## orthorhombic intermetallic Ti2WAl5 (space group #25), under biaxial strain of -2% in the (001) plane
EAM (force field) results
atomic volume: 16.9 Å³ per atom

## trigonal SiSn (space group #156), P = 4 GPa
PBE results
atomic volume: 26.0 Å³ per atom

## VMn2Tl (space group Fm-3m)
PBEsol results
remark: doubtful
atomic volume: 14.8 Å³ per atom

## matlockite-type BaClF (space group #129), P = 0.5 GPa
PBEsol+D3 results
atomic volume: 22.1 Å³ per atom
lab value: BaClF (P4/nmm) at ambient pressure: volume 23.25 Å³/atom (diffraction)